With r²SCAN+U, we obtain for Ca2MnHfO6 [P21/c] (remark: without LO-TO splitting) a highest Γ-point phonon frequency of 792 1/cm.
With r2SCAN, we obtain for CaBi2O5 [Cmcm] (remark: has imaginary modes; without LO-TO splitting) a highest Γ-point phonon frequency of 572 1/cm.
With r2SCAN, we obtain for antiperovskite lithium oxybromide (remark: without LO-TO splitting) a highest Γ-point phonon frequency of 463 1/cm.
Calculations on hexagonal bismuth phosphate [P3_121] with r2SCAN (remark: without LO-TO splitting) yield a highest Γ-point phonon frequency of 1073 1/cm. When BiPO4 (P21/c) is measured, the highest zone-centre phonon is 1076 cm⁻¹ (FTIR of powder).
With r²SCAN+U, we obtain for CoLaMnO7Sr2 [Cm] (remark: without LO-TO splitting) a highest Γ-point phonon frequency of 614 1/cm.
Calculations on cubic double perovskite BiF6NaRb2 with r2SCAN (remark: has imaginary modes; without LO-TO splitting) yield a highest Γ-point phonon frequency of 481 1/cm.
Calculations on CaCsO9P3 [Pnma] with r2SCAN (remark: without LO-TO splitting) yield a highest Γ-point phonon frequency of 1353 1/cm.
Calculations on LaZrF7 [P21] with r2SCAN (remark: without LO-TO splitting) yield a highest Γ-point phonon frequency of 620 1/cm.